First-principles data

CdMgTe2 [Cm]; PET-MAD-S 1.6 (machine-learned potential); V/N 34 Å³ per atom
C3Ge3Sn2 [Fmm2]; HSE12+SOC; V/N 16 Å³ per atom
CdI2-type silicon(IV) sulfide, +3% equibiaxial strain in (0001); rVV10; V/N 19 Å³ per atom [experimental value: unstrained SiS2 (I-42d): volume 21.34 Å³/atom (diffraction)]
Hg4SeTe3 [I-42m]; HISS+SOC; V/N 33 Å³ per atom
Pd3Sc2Y [P4/mmm]; PBEsol; V/N 19 Å³ per atom
InLaSi2 [P-3m1], -4.5% equibiaxial strain in (11-20); HSE06; V/N 22 Å³ per atom
Hg3SSe2 [P3m1]; PBE0; V/N 28 Å³ per atom
BaSiZn2 [R-3m]; r2SCAN; V/N 24 Å³ per atom
Al3In3NP5 [P3m1]; GFN1-xTB (tight binding); V/N 22 Å³ per atom
BaCl6LaNa [P3]; HSE06; V/N 26 Å³ per atom
BiBr2SbTe2 [Pm]; rVV10; V/N 36 Å³ per atom
BaSi2 [P6/mmm], -0.5% uniaxial strain along [11-20]; r2SCAN; V/N 25 Å³ per atom [experimental value: unstrained BaSi2 (P6/mmm): volume 26.87 Å³/atom (diffraction)]
Cd2O8Zr3 [C2/m]; PBEsol; V/N 14 Å³ per atom
lithium tetraselenophosphate [Pmn21], under 6 GPa pressure; PBEsol (remark: doubtful: two programs disagree under PBEsol); V/N 19 Å³ per atom
I4In2Sr [C2/m], -0.8% equibiaxial strain in (010); rVV10; V/N 42 Å³ per atom
CaGaGeH [P3m1]; SevenNet-l3i5 (machine-learned potential); V/N 18 Å³ per atom [experimental value: volume 17.90 Å³/atom (diffraction)]
N6Ta4VZr [P-6]; PBEsol; V/N 11 Å³ per atom
Br4Cs2I2Sn [I4/mmm]; PBEsol; V/N 38 Å³ per atom
sodium indate [P63/mmc]; HSE06; V/N 13 Å³ per atom
HgMoN2 [P63mc]; HSE06; V/N 12 Å³ per atom
zinc tin antimonide [I-42d]; HSE06; V/N 32 Å³ per atom
Ga2Ir2MgY [P-3m1]; r2SCAN; V/N 18 Å³ per atom
SrPdP [P63/mmc]; r2SCAN; V/N 22 Å³ per atom
SSc2 [P-3m1], +2.4% axial strain in the [1-100] direction; WC; V/N 20 Å³ per atom
Ga3InPSb3 [P3m1], -1% axial strain in the [0001] direction; r2SCAN; V/N 28 Å³ per atom
CsF4TlZn [I4mm]; optB88-vdW; V/N 18 Å³ per atom
Al3GaSe6 [Cm]; PBEsol; V/N 27 Å³ per atom
AlCaRh2Si [I4mm], under 5 GPa pressure; PET-MAD-S 1.6 (machine-learned potential); V/N 17 Å³ per atom
NaAuO2 [Cmcm]; PET-OMat-S (machine-learned potential) (remark: doubtful: it relaxed to a cell whose proportions differ from the given one's by over 8%); V/N 16 Å³ per atom
Ba2Cl2MgTe2 [I4/mmm]; BLYP; V/N 39 Å³ per atom
Cu2HgGeTe2SSe [Cm], +2.4% uniaxial strain along [001]; PET-MAD-S 1.6 (machine-learned potential); V/N 25 Å³ per atom
Cs3FO4Te [P-43m], +3% equibiaxial strain in (111); r2SCAN+D4; V/N 27 Å³ per atom